First-principles data

Formula & Space group & Functional & Cell volume per atom [Å³/atom] & expt. \\
\hline
lanthanum tantalate (LaTaO₄) & I4₁/a, #88 & r2SCAN & 14.2 & LaTaO4 (Cmc21): volume = 13.63 Å³/atom (diffraction) \\